Compound  Space group  Case  measured  Method  Remark  Result
Zn$_{5}$SSe$_{3}$Te  Imm2, no. 44  -  -  HSE06  -  calculated band gap 2.10 eV
alpha-quartz SiO$_{2}$  P3$_{2}$21, no. 154  -  volume 12.62 Å³/atom (diffraction)  non-SCC DFTB (tight binding)  -  volume 12.3 Å³/atom
InAl$_{2}$AsPSb  C2, no. 5  -  -  PET-MAD-S 1.6 (machine-learned potential)  -  bulk modulus 61 GPa
Rb2AuCuSe2  C2/m  -1% uniaxial strain along [001]  -  r2SCAN+D3(BJ)-ATM+SOC  -  calculated smallest direct gap 1.590 eV
CsRbPb$_{2}$F$_{6}$  Pm, no. 6  -  -  PET-MAD-S 1.6 (machine-learned potential)  -  lowest optical phonon at the zone centre (negative if imaginary) -36.13 cm⁻¹
cubic SrF$_{2}$  Fm$\bar{3}$m, no. 225  -  -  SCAN  -  calculated band gap 7.49 eV
In$_{4}$GaP$_{3}$As$_{2}$  Imm2, no. 44  -  -  PET-OMat-S (machine-learned potential)  -  shear modulus (Hill average) 30.77 GPa; Young's modulus (Hill average) 78.05 GPa; Poisson's ratio (Hill average) 0.269; Vickers hardness (empirical estimate) 4.646 GPa; longitudinal speed of sound in a polycrystal 4.483 km/s; transverse speed of sound in a polycrystal 2.522 km/s
HgGeF$_{6}$  R$\bar{3}$, no. 148  -  -  r2SCAN  -  mean electron mass 0.55 m_e
Ba$_{2}$RuRhGe$_{2}$  P$\bar{4}$m2, no. 115  -  -  revTPSS  -  volume 24.8 Å³/atom
AgCuHgSiSe4  I-4  -  -  PBEsol  doubtful  lattice thermal conductivity across the c axis at 300 K 0.942 W/(m K)
BiSbSSe2  Cm  -  -  HSEsol  -  calculated band gap 0.74 eV
ordered Al$_{0.5}$In$_{0.5}$O  I4mm, no. 107  -  -  HLE17  -  mean electron mass 0.31 m_e
Al5NP4  I-4  -  -  PBEsol  -  transverse speed of sound in a polycrystal 4.561 km/s; elastic Debye temperature 578.6 K
PdSi$_{2}$  Pnnm, no. 58  -  -  MACE-MPA-0 (machine-learned potential)  without LO-TO splitting  top optical phonon 389 cm-1
ordered CdS$_{0.25}$Se$_{0.75}$  Pmn2$_{1}$, no. 31  under 4.5 GPa pressure  -  HSE06  -  longest distance from Cd to its first shell of neighbours 2.600 Å; change in volume -7.041 %
BaPtZn  P6$_{3}$/mmc, no. 194  -1% uniaxial deformation along [11$\bar{2}$0]  -  PET-OMat-S (machine-learned potential)  -  energy relative to the unstrained cell 0.301 meV/atom; uniaxial stress, positive in tension -0.362 GPa
ZnWO4  P2/c  +2% uniaxial strain along [010]  -  HSE06  -  longest distance from O to its first shell of neighbours 2.147 Å; mean transverse strain -0.490 %
Ag2GaInS4  I-4  -  -  HSE06  -  calculated smallest direct gap 1.861 eV
HfAg  P4/nmm, no. 129  -  -  LDA  -  density of states within about 0.4 eV of the Fermi level 0.516 states/eV per atom
Ba$_{2}$CrSbO$_{6}$  Fm$\bar{3}$m, no. 225  +1.5% biaxial strain in (111), no Poisson relaxation  -  PBEsol  -  calculated band gap 0.00 eV
TiSi2C3  Pmm2  on the lattice of ZrSi2C3  -  TPSSh  -  calculated smallest direct gap 2.111 eV
Pb3ZnSn2Te6  Amm2  -  -  r2SCAN+SOC  doubtful: it includes the strain energy of another functional's geometry  energy of formation -0.29 eV/atom
HfReSe$_{2}$Te$_{2}$  P$\bar{6}$m2, no. 187  -  -  LDA  -  density of states within about 0.2 eV of the Fermi level 0.585 states/eV per atom
K4InBr5  I4/m  -  -  SCAN0  -  calculated band gap 4.66 eV
Y$_{2}$Sc$_{2}$InN$_{5}$  Immm, no. 71  -  -  PBEsol  -  energy of formation -1.51 eV/atom
Pb2MgSnTe4  P4mm  -  -  r2SCAN  -  lowest optical phonon at the zone centre (negative if imaginary) -65.33 cm⁻¹
NiGeF$_{6}$  R$\bar{3}$, no. 148  -  -  r2SCAN-L  -  largest spin moment on one atom 1.750 μB
ordered NbS$_{0.75}$Se$_{1.25}$  P3m1, no. 156  -  -  SCAN+rVV10  -  energy of formation -1.04 eV/atom
Mg3TaRh4  R-3m  -  -  r2SCAN  -  energy of formation -0.66 eV/atom
Al4P2AsSb  R3m  +3% biaxial strain in the (0001) plane  -  HSE06  -  calculated band gap 1.22 eV
Sn2GeSi  Pmm2  -0.75% uniaxial strain along [010]  -  GFN1-xTB (tight binding)  -  energy relative to the unstrained cell 0.272 meV/atom; uniaxial stress, positive in tension -0.467 GPa
1T-SiTe$_{2}$  P$\bar{3}$m1, no. 164  under biaxial strain of +1.2% in the (0001) plane  -  rVV10  -  density of states within about 0.2 eV of the Fermi level 0.557 states/eV per atom; mean Fermi velocity 4.491 10⁵ m/s; energy relative to the unstrained cell 2.880 meV/atom; mean in-plane stress, positive in tension 1.150 GPa